DFT results

According to PET-OMat-S (machine-learned potential), α-AgGaO2 (R-3m) has a bulk modulus of 130 GPa. Measurements on it find a bulk modulus of 169 GPa (3-layer polytype, powder, synchrotron XRD to 9.7 GPa).

According to PBEsol, CrPd<sub>2</sub>Zn<sub>6</sub> (No. 12) has an energy of formation of -0.16 eV per atom.

According to SevenNet-l3i5 (machine-learned potential), Y2PdPtGa4Al8 (I4/mmm) has a volume of 18.6 Å³ per atom.

At the r2SCAN level, CaHLi<sub>2</sub>P (No. 63) (on the lattice of Li2SrPH) (remark: doubtful) shows a hole mass (harmonic mean over directions) of 0.481 m_e.